{"compound": "antifluorite sodium telluride", "system": "[111] axis strained uniaxially by +2.4%", "method": "PBE", "remark": "without LO-TO splitting", "top zone-centre optical mode [cm⁻¹]": 149}
{"compound": "TiTaW2Mo4", "space_group": "P4/mmm", "method": "LDA", "remark": "without LO-TO splitting", "top zone-centre optical mode [cm⁻¹]": 301}
{"compound": "rocksalt lithium chloride", "method": "PBEsol", "remark": "doubtful; without LO-TO splitting", "top zone-centre optical mode [cm⁻¹]": 208, "measured": "LiCl (Fm-3m): highest zone-centre phonon = 201 cm⁻¹ (film, far-infrared transmission)"}
{"compound": "TaW4N5", "space_group": "P-6m2", "method": "PET-OMat-S (machine-learned potential)", "remark": "without LO-TO splitting", "top zone-centre optical mode [cm⁻¹]": 474}
{"compound": "SrZnTaO4", "space_group": "I4mm", "method": "MACE-MPA-0 (machine-learned potential)", "remark": "without LO-TO splitting", "top zone-centre optical mode [cm⁻¹]": 636}
{"compound": "ordered HfGe0.5Si0.5O4", "space_group": "I-4", "method": "MACE-MPA-0 (machine-learned potential)", "remark": "without LO-TO splitting", "top zone-centre optical mode [cm⁻¹]": 805}
{"compound": "BaIn2", "space_group": "P4/nmm", "method": "r²SCAN", "remark": "without LO-TO splitting", "top zone-centre optical mode [cm⁻¹]": 131}
{"compound": "LaPtSb", "space_group": "P-6m2", "method": "PBEsol", "remark": "without LO-TO splitting", "top zone-centre optical mode [cm⁻¹]": 190}